Simulation summary

When LiSrTiH6 (F-43m) is calculated with DFT (PBE), the largest atomic spin magnetic moment is 0.817 Bohr magnetons.

When MgNiO2 (R-3m) is calculated with DFT (PBEsol), the largest atomic spin magnetic moment is 1.527 Bohr magnetons.

We ran DFT (r2SCAN) on a 2D form of VSnSe4 (P2/m) (1 layer) (remark: doubtful) and found that its largest atomic spin magnetic moment is 1.317 Bohr magnetons.

We ran DFT (LDA) on a neutral Sn-site vacancy (VSn) in SnSiO4 (Cmmm) (under +1.5% of biaxial strain in the (001) plane ({001} on the underlying tetragonal axes), 24-atom cell) and found that its largest atomic spin magnetic moment is 0.000 Bohr magnetons.

When Zn substituting for Ga (ZnGa) in GaAlO3 (R3c) (1 in 8) is calculated with DFT (PBEsol), the largest atomic spin magnetic moment is 0.108 Bohr magnetons.

We ran PBE+U on Ga3FeO6 (R3) and found that its largest atomic spin magnetic moment is 4.201 Bohr magnetons.

Experiment gives NiO (R-3m) an ordered moment of 2 μB (rhombohedral, for Ni, neutron diffraction). When NiO (R-3m) is calculated with vdW-DF-cx, the largest atomic spin magnetic moment is 1.272 Bohr magnetons.

When NiCO3 (R-3c) is measured, the ordered moment is 1.9 μB (for Ni, at 4.5 K, by neutron diffraction, on a powder). When NiCO3 (R-3c) is calculated with DFT (PBE), the largest atomic spin magnetic moment is 1.555 Bohr magnetons.

We ran DFT (r2SCAN) on MnCdV2O7 (C2) and found that its largest atomic spin magnetic moment is 4.045 Bohr magnetons and its E_mix (ref. Mn2V2O7 and Cd2V2O7, both C2/m) is 1.793 meV per atom.

We ran mBJ on vanadium substituting for Si (site 1 of 2) in ZrSi5N8 (I-4) (1 in 10) and found that its largest atomic spin magnetic moment is 0.867 Bohr magnetons.

When B substituting for Ge (BGe) (site 2 of 2) in SnGe2SiO8 (Imm2) (16.7% B) is calculated with DFT (PBEsol), the largest atomic spin magnetic moment is 0.280 Bohr magnetons.

Experimentally, MnCr2S4 (Fd-3m) has an ordered moment of 4.7 μB (powder, for Mn, 4.2 K, neutron diffraction). We ran DFT (PBEsol) on MnCr2S4 (Fd-3m) and found that its largest atomic spin magnetic moment is 3.881 Bohr magnetons.

We ran HSE03 on V substituting for Hf (site 2 of 2) in Hf3TiN4 (P-1) (under +1.5% of biaxial strain in the (010) plane ({110} on the underlying cubic axes), 1 in 12) and found that its largest atomic spin magnetic moment is 1.944 Bohr magnetons.

We ran rev-vdW-DF2 on a 2D form of CdCoCl4 (C2/m) (1 layer) and found that its largest atomic spin magnetic moment is 2.499 Bohr magnetons.

When Cd substituting for Ga (CdGa) in a sheet of InGa2Al3Te6 (1 in 6) is calculated with DFT (PBE), the largest atomic spin magnetic moment is 0.105 Bohr magnetons.

We ran r²SCAN+rVV10 on NiZrF6 (Fm-3m) and found that its largest atomic spin magnetic moment is 1.755 Bohr magnetons.

When VCrCl6 (R3) is calculated with rev-vdW-DF2, the largest atomic spin magnetic moment is 2.864 Bohr magnetons.

We ran DFT (PBE) on TiNbO4 (I-4m2) and found that its largest atomic spin magnetic moment is 0.462 Bohr magnetons.

We ran hybrid DFT (HSE06) on the (11-20) surface plane of Tl2VCS (P-6m2) (6.9 Å film) and found that its largest atomic spin magnetic moment is 1.181 Bohr magnetons.

We ran DFT (r2SCAN) on N substituting for O (NO) (next to 3 Mg and 2 Zn) in MgZnO2 (P-6m2) (25% N) (remark: doubtful) and found that its largest atomic spin magnetic moment is 0.424 Bohr magnetons.

We ran DFT (PBE) on Se substituting for I (SeI) in rock-salt RbI (1 in 16) (remark: doubtful) and found that its largest atomic spin magnetic moment is 0.778 Bohr magnetons.

We ran DFT (PBE) on CoMg4O5 (Immm) and found that its largest atomic spin magnetic moment is 2.565 Bohr magnetons.

When filled skutterudite SrFe4Sb12 is calculated with DFT (PBE), the largest atomic spin magnetic moment is 0.594 Bohr magnetons.

We ran DFT (PBEsol) on a neutral Al vacancy in GaAlN2 (P3m1) (36-atom cell) and found that its largest atomic spin magnetic moment is 0.448 Bohr magnetons.

We ran DFT (PBEsol) on Mn substituting for Cr (MnCr) in alpha-Cr2O3 (1 in 16) (remark: doubtful: two programs disagree under PBEsol) and found that its largest atomic spin magnetic moment is 2.137 Bohr magnetons.

When the (0 1 0) surface plane of TaTiO4 (Cmmm) (3.4 Å film) is calculated with DFT (PBE), the largest atomic spin magnetic moment is 0.791 Bohr magnetons.

We ran PBE0 on a neutral Si vacancy (site 1 of 5) in Sn4Ge3Si5 (Cm) (36-atom cell) and found that its largest atomic spin magnetic moment is 0.000 Bohr magnetons.

When MgCr2Se4 (Fd-3m) is calculated with r²SCAN0, the largest atomic spin magnetic moment is 3.234 Bohr magnetons.

When the (0 1 0) surface plane of Ca3MnO4 (C2/m) (5.0 Å film) is calculated with PBE+U, the largest atomic spin magnetic moment is 4.471 Bohr magnetons.

We ran DFT (PBE) on Sb substituting for Si in ZnSnSi2O7 (C2) (1 in 6) and found that its largest atomic spin magnetic moment is 0.214 Bohr magnetons.

When Ge substituting for In (GeIn) (4-fold site) in In2CS (R3m) (1 in 14) is calculated with DFT (PBEsol), the largest atomic spin magnetic moment is 0.177 Bohr magnetons.

When the (1 0 0) surface plane of tetragonal MoO2 (9.3 Å film) is calculated with DFT (PBE), the largest atomic spin magnetic moment is 1.791 Bohr magnetons.